[PBE] CdMgZn2Te4 (Pmm2), +3% uniaxial strain along [010]: energy relative to the unstrained cell = 3.873 meV/atom, uniaxial stress, positive in tension = 1.300 GPa
[r²SCAN] B2 NiAl (Pm-3m) (remark: without LO-TO splitting): top optical phonon = 310 cm-1
[PW91] titanium orthosilicate (TiSiO4) (F-43m), +3.6% shear strain between [110] and [001] (remark: doubtful): mean electron mass = 3.79 m_e
[PBE] zirconium niobium nitride (Zr2Nb3N5) (R-3m): energy of formation = -1.30 eV/atom
[PBE0] ordered Mg0.5Cd0.5Te0.25Se0.75 (R3m): calculated band gap = 2.48 eV
[PBE] zincblende zinc monosulfide (F-43m), -1% biaxial strain in the (001) plane: volume = 20.5 Å³/atom; vs expt.: unstrained ZnS (F-43m): volume 19.84 Å³/atom (diffraction)
[PBE] zirconium tantalum selenide (ZrTaSe4), two-dimensional crystal, +0.8% biaxial strain in its plane: work function = 4.93 eV
[PET-OMat-S (machine-learned potential)] HfNiSi (F-43m): longitudinal speed of sound in a polycrystal = 5.574 km/s, transverse speed of sound in a polycrystal = 3.204 km/s, elastic Debye temperature = 420.4 K
[rVV10] Pb3BrI5 (P3m1): energy of formation = -1.02 eV/atom
[PBE] wurtzite zinc telluride (P63mc): elastic constant C33 = 92.08 GPa, elastic constant C44 = 18.71 GPa, Poisson's ratio (Hill average) = 0.307, longitudinal speed of sound in a polycrystal = 3.808 km/s, transverse speed of sound in a polycrystal = 2.011 km/s, elastic Debye temperature = 217.1 K; vs expt.: ZnTe (F-43m): Poisson's ratio 0.3, longitudinal speed of sound 3.8 km/s (298 K), Debye temperature 219.3 K (calorimetric, extrapolated to 0 K)
[PBE] Ag3Cl2Br (Immm): mean electron mass = 0.24 m_e
[PBEsol] ordered Sc0.5Ga0.5N (P2/m): mean distance from the Ga site to its 6 nearest neighbours = 2.166 Å
[PBEsol] intermetallic Sr3Zr3Co2Ni2 (Cm), +0.5% biaxial strain in the (100) plane: density of states within about 0.2 eV of the Fermi level = 0.982 states/eV per atom, energy relative to the unstrained cell = 0.194 meV/atom, mean in-plane stress, positive in tension = 0.405 GPa
[LDA] tantalum disulphide (TaS2), two-dimensional crystal, +3% biaxial strain in its plane: work function = 5.27 eV
[GLLB-SC] PbSi2N4 (Cc): mean electron mass = 0.26 m_e
[PET-OMat-S (machine-learned potential)] ordered Mg0.5Zn0.5S0.5Se0.25Te0.25 (P1): volume = 24.8 Å³/atom